DFT results

Au2AgIn2 in P3m1, at 6 GPa by PBE+D3(BJ) -> average volume per atom 19 Å³ per atom
AlBSb2, free-standing 2D crystal by PBE+D3 -> minimum optical phonon frequency ω_min at the Γ point (imaginary modes negative) -114.6 cm-1
GaInS2 in P-6m2, (0001) biaxial strain, ε = +1.5% by PBE+D3 -> theoretical lowest direct bandgap 0.760 eV
Tl2RbCsCl6 in F-43m by r²SCAN -> theoretical band gap 1.2 eV
WNb3HfC5 in R3m, (0001) biaxial strain, ε = +0.5% by GGA-PBEsol -> average volume per atom 11 Å³ per atom
tetradymite-type Sb2SeTe2, +3.6% [0001] uniaxial strain by PBE+D3(BJ) -> a 4.157 Å, unit-cell parameter c 30.36 Å, calculated density 6.334 g/cm3, ⟨dNN⟩ 2.987 Å, minimum distance from Se to its nearest neighbors 3.000 Å, maximum first-shell bond length around selenium 3.000 Å [lab value: unstrained Sb2SeTe2 (rhombohedral tetradymite, R-3m): a = 4.178, c = 29.896 Å (300 K, hexagonal setting, powder XRD)]
Y2InGaO6 in P-3m1 by MACE-MPA-0 (machine-learned potential) -> average volume per atom 15 Å³ per atom
YAl4BN6 in P3m1 by HSE -> theoretical lowest direct bandgap 3.080 eV
GeSi2O6 in C2, -0.75% uniaxial strain along [001] by GGA-PBEsol -> average electron effective mass 0.53 m_e
SnSi7 in P-43m, +1.5% [110] uniaxial strain by PET-OMat-S (machine-learned potential) (remark: without LO-TO splitting) -> maximum zone-center phonon frequency (no LO-TO splitting) 473 cm-1
Cu3Ru3Sc2C2 in Pmmm by revPBE -> N(E) within ~0.2 eV of EF 0.418 states/eV per atom
AlB5As6 in Pm by rev-vdW-DF2 -> d_avg (As site to first-shell neighbours) 2.114 Å
KAsF6 in R-3 by r²SCAN -> theoretical lowest direct bandgap 6.536 eV
Zn3Cd3SSe5 in P3m1 by GGA-PBEsol -> a 4.100 Å, unit-cell parameter c 20.34 Å, calculated density 5.385 g/cm3, ⟨dNN⟩ 2.474 Å
RhPtAl2 in P4/mmm, -1.5% biaxial strain in the (001) plane by GGA-PBE -> N(E) within ~0.2 eV of EF 0.493 states/eV per atom, ⟨vF⟩ 4.914 10⁵ m/s
MnYSi in P4/nmm by RPBE -> formation energy from the elements -0.6 eV/atom